Calculated properties

| Formula | Symmetry | Case | Functional | Remark | Result | measured |
|---|---|---|---|---|---|---|
| PtSSi | Pca2₁, No. 29 | - | PBEsol | - | bulk modulus 165 GPa | - |
| (111)-oriented Br₂O₃Pb₄ surface | Ccce, No. 68 | against: water | band alignment (HSE06, as a correction to r2SCAN+rVV10) | about 0.4 eV less on a face of like energy | margin for making oxygen at pH 7 by HSE06 0.26 eV; limiting margin for splitting neutral water by HSE06 at the most stable face 0.26 eV | - |
| La₄Pb₆S₂₂Sr₂V₅ | P1̄, No. 2 | - | r2SCAN+rVV10 | - | density 5.50 g/cm³; energy above competing phases 2 meV/atom; cohesive energy 4.90 eV/atom; states at Fermi level 0.00 per eV per atom | - |
| GeSeS | I41/acd | - | r2SCAN+rVV10 | - | net magnetic moment 0.0 μB/atom | - |
| MnRhP (manganese rhodium phosphide) | P6̄2m, No. 189 | - | r2SCAN | - | formation energy -0.7 eV/atom | - |
| Lu4Hf3S12 | C2/m | - | r2SCAN+D4 | - | shear modulus 23 GPa; Young's modulus 56 GPa | - |
| ZnAu2SiTe4 | P-4 | - | HSE06 | - | computed band gap 2.4 eV | - |
| NiSn(BO3)2 | R-3 | - | HSE06 | - | computed band gap 5.2 eV | - |
| CoGe₂O₆ | P4₂/mnm, No. 136 | - | HSE06 | - | computed least direct gap 1.93 eV | - |
| LuHO | F-43m | - | r2SCAN | - | bulk modulus 146 GPa | - |
| ScHfFeCoSi2 | Pmn21 | - | r2SCAN | - | bulk modulus 139 GPa | - |
| TiTa₃Si₂ (titanium tantalum silicide) | P2₁/m, No. 11 | (101̄) surface plane | r2SCAN | - | work function 4.3 eV | - |
| cadmium metasilicate | P1̄, No. 2 | - | r2SCAN | - | density 4.92 g/cm³; energy above competing phases -8 meV/atom; cohesive energy 5.22 eV/atom | CdSiO3 (P21/c): density = 5100 kg/m³ |
| Mg3Sb2 | P31m | - | PBEsol | - | bulk modulus 19 GPa | Mg3Sb2 (P-3m1): bulk modulus = 36.4 GPa (resonant ultrasound spectroscopy) |
| HfCoSi | Pnma | (112) surface | r2SCAN | - | surface energy 2.3 J/m2 | - |
| (134̄1)-oriented intermetallic Li₆CuAl₂ surface | R3̄m, No. 166 | - | r2SCAN | - | surface energy 0.8 J/m2 | - |
| RbGa₃F₈ (rubidium gallium fluoride) | P4/nmm, No. 129 | - | r2SCAN+rVV10 | - | formation energy -2.8 eV/atom | - |
| NaMgWN₃ (sodium magnesium tungsten nitride) | Pca2₁, No. 29 | - | r2SCAN, with faces that a learned potential relaxed and DFT didn't | - | formation energy of a 5 nm particle, from slabs that a learned potential relaxed and DFT didn't -0.672 eV per atom | - |
| Cu3Sn2Sb2 | P-3m1 | - | r2SCAN | - | volume 20 Å³/atom | - |
| (001)-oriented GeSe₃Th surface | P2₁/m, No. 11 | - | r2SCAN+D4 | - | ionization energy 5.0 eV | - |
| MnFe3Pd5 | C2 | - | r2SCAN | - | shear modulus 38 GPa; Young's modulus 107 GPa | - |
| (1̄11)-oriented Magnéli phase O₁₅V₈ surface | - | - | r2SCAN | - | work function 5.5 eV | - |
| TaMo₄Si (tantalum molybdenum silicide) | P4₂/mmc, No. 131 | (116) surface plane | r2SCAN | - | surface energy 2.6 J/m2 | - |
| LiY₂CuSe₄ (lithium yttrium copper selenide) | Pmn2₁, No. 31 | - | r2SCAN | - | formation energy -1.7 eV/atom | - |